First-principles data

- rhombohedral BiNbLi2O6 (space group R-3): SevenNet-l3i5 (machine-learned potential) formation energy per atom -1.8 eV/atom
- orthorhombic SnAgAu2 (space group Cmcm), (001) surface, 12.3 Å thin film: PBEsol (remark: doubtful) DOS near EF (about ±0.2 eV) 0.310 states/eV per atom
- B1 potassium iodide, neutral V_K defect, 32-atom simulation cell: PBEsol (remark: doubtful) net spin magnetization integrated over the cell 0.311 μB, highest spin magnetic moment among all atomic sites 0.032 μB
- cubic ZrHf3N4 (space group Pm-3m): PET-OMat-S (machine-learned potential) bulk modulus K 252 GPa
- Cd3CoSe4 (space group Amm2): optB88-vdW (remark: doubtful: it includes the strain energy of another functional's geometry) formation energy per atom -0.3 eV/atom
- Sn2Ge3Si7 (space group P3m1), P substituting for Si (site 6 of 7), 4.76% P: LAK DOS near EF (about ±0.4 eV) 0.116 states/eV per atom
- rhombohedral SnSi4C3Ge2 (space group R3m), (11-20) surface, 5.3 Å thin film: r²SCAN vacuum work function 4.6 eV
- GaInAsBi (space group R3m), (11-20) surface, 4.5 Å film: WC conduction band minimum below the vacuum level 3.8 eV
- monoclinic SnGe2SiO8 (space group P2), neutral V_Ge defect (site 2 of 2), 24-atom simulation cell: LDA net spin magnetization integrated over the cell 4 μB, highest spin magnetic moment among all atomic sites 0.513 μB
- PtS2, sheet: PBE ionisation energy 6.3 eV
- In2Au3Sb5 (space group R3m): PBEsol volume per atom 31 Å3/atom
- LiAlS2 (space group R3m), (11-20) surface, 5.7 Å film: PBE+D3(BJ) (remark: doubtful: it includes the strain energy of another functional's geometry) surface energy σ 0.6 J/m²
- wurtzite cadmium(II) telluride, (10-10) surface, 7.9 Å thin film: PBE conduction band minimum below the vacuum level 3.7 eV; vs experimental value: CdTe (F-43m): electron affinity = 4.28 eV (p-type)
- roquesite (copper indium disulfide), (110) surface, 7.8 Å thin film: PBEsol theoretical band gap Eg 0.7 eV; vs experimental value: bulk CuInS2 (tetragonal, I-42d): band gap = 1.5 eV (direct)
- orthorhombic PtIrO4 (space group Cmmm), Cl_O defect (next to 1 Ir and 2 Pt), substituted fraction x = 1/16: PBEsol ΔE_sub 3.0 eV
- rhombohedral AlGa3Sb4 (space group R3m): PBEsol theoretical energy gap between occupied and unoccupied states 0.171 eV, theoretical largest gap near EF 0.227 eV
- half-Heusler yttrium platinum antimonide: r²SCAN volume per atom 24 Å3/atom; vs experimental value: volume = 23.05 Å³/atom (diffraction)
- rhombohedral PtRbCsCl3Br3 (space group R3m): PBE density ρ 4.128 g/cm^3, ⟨dNN⟩ 2.722 Å, lattice parameter a 7.541 Å, c-axis lattice parameter 18.61 Å, mean bond length at the Rb site for 12-fold coordination 3.788 Å, mean bond length at the Cs site for 12-fold coordination 3.788 Å
- monoclinic bismuth orthoniobate (BiNbO4) (space group P2/c): MACE-MPA-0+D3(BJ) (machine-learned potential) formation energy per atom -2.3 eV/atom
- anatase hafnium(IV) oxide (space group I41/amd), (001) surface, 10.5 Å thin film: HSE06@PBE ionisation energy 7.1 eV
- cubic aluminium (Al) (space group Fm-3m), (110) surface, 12.8 Å thin film: rSCAN (remark: doubtful) DOS near EF (about ±0.2 eV) 0.400 states/eV per atom
- cubic BeAu (space group P213), (001) surface, 7.0 Å thin film: LDA DOS near EF (about ±0.2 eV) 0.311 states/eV per atom
- tetragonal CsAs4F13 (space group I-4), S_F defect (site 2 of 4), substituted fraction x = 1/26: HSE06 theoretical largest gap near EF 3.021 eV, theoretical energy gap between occupied and unoccupied states 2.054 eV, net spin magnetization integrated over the cell 1 μB, highest spin magnetic moment among all atomic sites 0.336 μB
- SnSiGe2 (space group R3m), Al substituting for Si, 1 in 7: PET-MAD-S 1.6 (machine-learned potential) ΔE_sub -0.4 eV
- rock-salt CaTe (space group Fm-3m): PBEsol bulk modulus K 41 GPa; vs experimental value: bulk modulus = 42 GPa (NaCl type, mean cation polyhedral modulus, equals crystal's by symmetry)
- LaPd2As2 (space group I4/mmm), Pt substituting for Pd, 1 in 10: PBE lattice parameter a 4.360 Å, c-axis lattice parameter 10.50 Å, average distance from the dopant site to its 4 nearest neighbors 2.558 Å, change in average atomic volume 0.234 %
- orthorhombic W2TaTi (space group Cmm2), (010) surface, 4.5 Å thin film: LDA ⟨dNN⟩ 2.604 Å, z_max − z_min of the slab's atomic positions 2.272 Å, minimum nearest-neighbour distance 2.501 Å
- monoclinic Nb3TaN4O4 (space group Cm): PBEsol mean bond length at the Ta site for 6-fold coordination 2.062 Å, mean bond length at the Nb site for 6-fold coordination 2.049 Å
- tetragonal AuSrSi3 (space group I4mm), (100) surface, 8.8 Å thin film: LDA (remark: doubtful: it includes the strain energy of another functional's geometry) surface energy σ 1.0 J/m²
- orthorhombic NiFe3 (space group Cmmm): WC DOS near EF (about ±0.2 eV) 1.146 states/eV per atom, average Fermi velocity 2.823 10⁵ m/s, spin polarisation in the vicinity of the Fermi level -3.84 %, highest spin magnetic moment among all atomic sites 2.387 μB
- LuScTi2O7 (space group C2): PBE (remark: doubtful: it includes the strain energy of another functional's geometry) formation energy per atom -3.3 eV/atom
- wurtzite AlN (space group P63mc), neutral Al vacancy, under +2.4% of biaxial strain in the (0001) plane, 48-atom cell, N-rich: r²SCAN (remark: doubtful: it includes the strain energy of another functional's geometry) formation energy E_f 6.1 eV